Q: What does DFT (r2SCAN) give for Co₃Mg₂Si [R3̄m, #166]?
A: The RMS Fermi velocity vF,rms is 2.84 10⁵ m/s, the unscreened plasma frequency along a is 3.06 eV, the plasma frequency along the b axis is 3.06 eV and the ωp (E ∥ c) is 3.09 eV.

Task: estimate the HSE06 (on a learned potential's structures, which DFT didn't relax again where its forces were small, with any size correction from that potential's own relaxations, and in HSE06's lattice) result for SrV2O5 [Pmmn] (remark: here with no correction for the supercell's size).
Answer: lowest barrier to long-range interstitial H migration with the HSE06 hybrid functional 0.307 eV

Task: estimate the r²SCANh result for Ag₈Al₈Cd₁₆S₃₁Te [Cm, #8].
Answer: theoretical band gap in the presence of spin-orbit coupling 2.22 eV, ρ 4.42 g/cm³ and energy above the lowest-energy combination of other phases 9 meV per atom

Task: estimate the r²SCAN+rVV10 result for the As₃Ba₄ (100) surface [I4̄3d, #220].
Answer: γ_surf 0.45 J/m^2

Q: What does r²SCAN+rVV10 give for C₂H₄O₂N₂ [P2₁/c, #14]?
A: The E_form is -0.23 eV/atom.

Q: What does DFT (r2SCAN) give for the (10-1) surface of Sc3Ga5O12 [Cm]?
A: The γ_surf is 0.98 J/m^2.

Q: What does the study of a defect (r²SCAN, against HSE06's band edges, with one trapped carrier's self-interaction removed) give for Mg on Ca's site in Ca2MgO3 [P-3m1]?
A: The energy of formation of the defect with the Fermi energy at the gap centre, in the growth limit that favours it is 0.27 eV.

Task: estimate the r²SCAN+rVV10 result for HfN₄Zr₂ [Cmcm, #63].
Answer: mean atomic volume 12.1 Å^3/atom

Q: What does DFT (r2SCAN) give for double perovskite barium indium tantalate?
A: The ρ is 7.73 g/cm³, the energy above the lowest-energy combination of other phases is -71 meV per atom and the cohesive energy (E_coh) is 6.13 eV/atom.

Task: estimate the HSE06+D3 result for Bi₄O₇ [P1̄, #2].
Answer: theoretical min. direct gap 2.46 eV, theoretical band gap in the presence of spin-orbit coupling 2.31 eV, ρ 9.53 g/cm³ and energy above the lowest-energy combination of other phases -10 meV per atom
Experimentally, it has a band gap of 1.82 eV (powder, UV-vis diffuse reflectance) and a band gap of 1.89 eV (optical gap quoted from earlier work).

Q: What does r²SCAN+rVV10 give for petzite (Ag₃AuTe₂)?
A: The ρ is 9.25 g/cm³, the energy above the lowest-energy combination of other phases is 2 meV per atom and the cohesive energy (E_coh) is 3.13 eV/atom.
Experimentally, Ag3AuTe2 (I4132) has a density of 8.92 g/cm³ (petzite).

Q: What does DFT (r2SCAN) give for interstitial O in ZrTi2 [P6/mmm]?
A: The change in total cell magnetisation on addition of one oxygen atom is 0.00 μB.

Task: estimate the r²SCAN+rVV10 result for the Cd₂P₃SbSn₂ (111) surface [C2, #5].
Answer: γ_surf 0.68 J/m^2

Q: What does r²SCANh give for Ag₄Ga₃O₃₂RuS₈ [C2/m, #12]?
A: The E_form is -1.40 eV/atom.

Q: What does DFT (r2SCAN) give for the MnOsTi₂ (111) surface [Fm3̄m, #225]?
A: The workfunction is 3.57 eV.

Task: estimate the DFT (r2SCAN) result for 8-manganese tetraphosphide [C2/c, #15].
Answer: modulus of elasticity in shear 126 GPa and elastic modulus (E) 293 GPa

Q: What does DFT (PBEsol) give for HfTi2N2 [Immm]?
A: The mean atomic volume is 12.1 Å^3/atom.

Task: estimate the vdW-DF-cx result for Bi₂Sn₂Te₅ [P3̄m1, #164].
Answer: net magnetization 0.00 Bohr magnetons per atom

Task: estimate the DFT (r2SCAN) result for double perovskite Ca₂FeO₆Os.
Answer: E_form -2.25 eV/atom

Q: What does r²SCAN+rVV10 give for Hf₂N₃Zr₂ [C2/m, #12]?
A: The ρ is 10.26 g/cm³, the energy above the lowest-energy combination of other phases is 31 meV per atom, the cohesive energy (E_coh) is 7.43 eV/atom and the N(EF) is 0.35 per eV per atom.

Task: estimate the DFT (r2SCAN) result for the (011̄2) surface plane of zinc hexafluorotitanate (ZnTiF₆) [R3̄, #148].
Answer: γ_surf 0.34 J/m^2

Q: What does DFT (r2SCAN) give for the orthorhombic calcium metagermanate perovskite (001) surface?
A: The γ_surf is 1.33 J/m^2.

Q: What does DFT (r2SCAN) give for CsTlO2 [P63/mmc]?
A: The vertical energy spacing from the valence band edge to the next band below is 0.24 eV.

Task: estimate the r²SCAN+U result for a neutral aluminum monovacancy in AlCrO₈W₂ [P2/c, #13] (aluminum-rich environment).
Answer: E_form 5.12 eV

Task: estimate the DFT (r2SCAN) result for the Er₂SbSe (102) surface [Pmmn, #59].
Answer: γ_surf 0.55 J/m^2

Q: What does DFT (r2SCAN) give for CdCu₂GeSTe₃ [Cm, #8]?
A: The E_form is -0.28 eV/atom.

Q: What does r²SCAN, harmonic give for C₂SiV₃ [P6₃/mmc, #194]?
A: The minimum optical phonon frequency at q = 0 (r2SCAN, imaginary given as negative) is 93 cm-1, the largest vibrational wavenumber at the Brillouin-zone centre (r2SCAN, LO shift omitted) is 699 cm-1, the minimum r2SCAN phonon frequency at cell-doubling zone-boundary points (negative if imaginary) is 55 cm-1, the r²SCAN minimum phonon frequency (negative if imaginary, otherwise set to 0) is 0 cm-1, the r²SCAN maximum phonon frequency ω_max is 721 cm-1 and the avg. phonon freq. (DFT, r2SCAN) is 383 cm-1.

Q: What does DFT (r2SCAN) give for interstitial oxygen in Al₅Pd₆ [Immm, #71] (remark: with the framework broken)?
A: The Eb of one added O atom is 2.87 eV.

Q: What does RPBE give for the (010) surface of TaMnB3 [Cmcm]?
A: The E_ads(H) from RPBE is 0.08 eV, the RPBE-calculated adsorption energy E_ads for OH is -0.08 eV and the DFT-RPBE adsorption energy of atomic hydrogen minus that of OH is 0.16 eV.

Task: estimate the DFT (r2SCAN) result for moganite-type AlPO4 [P2/c].
Answer: mean atomic volume 12.9 Å^3/atom
When AlPO4 (P2/c) is measured, the volume is 12.82 Å³/atom (300 K, diffraction).

Q: What does r²SCAN, against HSE06's band edges give for interstitial carbon in Ag₂BeS₄Si [I4̄, #82]?
A: The EC − ED is 2.50 eV, the energy of the defect's acceptor level (E_VBM = 0) is 2.26 eV and the deepest defect transition level, from the nearer of the VBM and CBM is 1.13 eV.

Task: estimate the r²SCAN+rVV10 result for the (02-1) surface of Fe4Ni3 [P-1].
Answer: workfunction 5.00 eV